Calculated properties

compound & space group & method & volume [A^3/atom] & expt. \\
\hline
Li3Pd2H3 & P63/mmc & DFT-r2SCAN & 11 & - \\
Ti₈IrPt₇Ge₈ & F4̄3m, #216 & DFT-r2SCAN & 18 & - \\
cubic HfO₂ & Fm3̄m, #225 & DFT-r2SCAN & 11 & volume 11.15 Å³/atom (diffraction) \\
Ni₃MnO₆ & R3, #146 & DFT-HSE06 & 9 & - \\
MgCdZn₃O₅ & P2₁/c, #14 & DFT-HSE06 & 13 & - \\
Hg₃CdS₄ & I4̄2m, #121 & r2SCANh & 26 & - \\
w-BAs & - & r2SCANh & 14 & BAs (F-43m): volume 13.63 Å³/atom (diffraction) \\
alpha-As₂Te₃ & - & r2SCAN+rVV10 & 29 & volume 28.47 Å³/atom (diffraction) \\
LaNiIn & Pnma, #62 & DFT-PBEsol & 21 & - \\
Y₄Hg₃F₁₈ & I4̄3m, #217 & DFT-r2SCAN & 12 & - \\
GeSiP₂ & R3m, #160 & DFT-r2SCAN & 22 & - \\
MgCdS₂ & Pna2₁, #33 & DFT-HSE06 & 24 & - \\
V5Ni6Sn6 & Cm & DFT-r2SCAN & 17 & - \\
KLa₂PTe₂ & P3̄m1, #164 & r2SCAN+rVV10 & 34 & - \\
ThPd₅Cd₂ & Pbam, #55 & DFT-r2SCAN & 18 & - \\
CaCu₂ & Imma, #74 & DFT-r2SCAN & 18 & - \\
NiTi₇V₇O₂₄(PO₄) & P1, #1 & r2SCAN+U & 12 & - \\
LiCa₂Ge₃ & Fmmm, #69 & DFT-PBEsol & 22 & LiCa2Ge3 (Pnnm): volume 22.54 Å³/atom (diffraction) \\
Mn₈Pt₇Si & I4/mmm, #139 & DFT-r2SCAN & 15 & - \\
CoN & P42/mnm & DFT-r2SCAN & 10 & - \\
K₂PtP₂ & Cmcm, #63 & r2SCAN+rVV10 & 26 & - \\
CuCd₁₅Ge₁₅BiAs₃₂ & P4̄, #81 & DFT-r2SCAN & 25 & - \\
HfTi₂C₃ & P3̄m1, #164 & DFT-r2SCAN & 11 & - \\
Sc₅Si₄ & Pnma, #62 & DFT-r2SCAN & 19 & - \\
Ge₂WN₄ & P6₃/mmc, #194 & r2SCAN+rVV10 & 11 & - \\
Na₃C₂₆(BH₄)₂ & P3, #143 & r2SCAN+rVV10 & 9 & - \\
Li₃MgTaO₅ & P1̄, #2 & DFT-PBEsol & 9 & - \\
C15 CaAl2 & Fd-3m & DFT-r2SCAN & 21 & volume 21.49 Å³/atom (diffraction) \\
AgCuS & Cmcm, #63 & DFT-r2SCAN & 18 & volume 18.00 Å³/atom (diffraction) \\
GaSeI & I4₁/a, #88 & DFT-r2SCAN & 35 & - \\
AgCu₁₅InB₁₅S₃₂ & P4̄, #81 & B3LYP & 15 & - \\
NaSr₅Ni₈Zn₂Si₂ & P3̄m1, #164 & r2SCAN+rVV10 & 22 & - \\